First-principles data

- ScBN₂ (space group #8): PET-OMAD-S (machine-learned potential) mean atomic volume 11.2 Å³ per atom
- ordered In₀.₅Ga₀.₅As (space group #156): MS2 (remark: doubtful: it includes the strain energy of another functional's geometry) ΔHf -0.25 eV per atom
- PbZrO₃ (lead zirconium oxide) (space group #99): HSE06@PBE calculated band gap Eg 3.18 eV
- delafossite AlAgO₂ (space group #166), -2.4% uniaxial strain parallel to [0001]: GGA-PBEsol strain-induced change in total energy 9.898 meV atom⁻¹, longitudinal stress in uniaxial tension (+) or compression (−) -11.99 GPa
- L12 Ir₃Ta: GGA-PBE lattice constant a 3.924 Å, mass density 20.82 g/cm^3, average nearest-neighbor distance ⟨dNN⟩ 2.775 Å [experiment: a = 3.889 Å (diffraction), density = 20.6 g/cm³ (approximate)]
- ice VIII (H₂O) (space group #141), [110]–[001] shear strain: +1.8%: PBE+D3(BJ) electron band mass 0.45 m₀
- CsN₂ (cesium nitride) (space group #139): GGA-PBE minimum optical phonon frequency ω_min at the Γ point (imaginary modes negative) 137.6 1/cm
- MnMoH (manganese molybdenum hydride) (space group #156): LDA mean atomic volume 9.1 Å³ per atom
- KAlMo2O8 (space group P-3m1), +2.4% biaxial strain in the (0001) plane: GGA-PBE strain-induced change in total energy 8.932 meV atom⁻¹, mean in-plane stress σ∥ (positive = tensile) 3.701 GPa
- SnSi₅C₆ (space group #156): GGA-PBE calculated band gap Eg 0.78 eV
- AlGa₃N₂As₂ (space group #8), lattice fixed to that of Ga₃AlN₂P₂: r²SCAN DOS near EF (about ±0.2 eV) 0.020 states/eV per atom
- Hf₂Ti₂AlN₃ (hafnium titanium aluminum nitride) (space group #164), under biaxial strain of +0.75% in the (0001) plane: PW91 DOS near EF (about ±0.4 eV) 0.304 states/eV per atom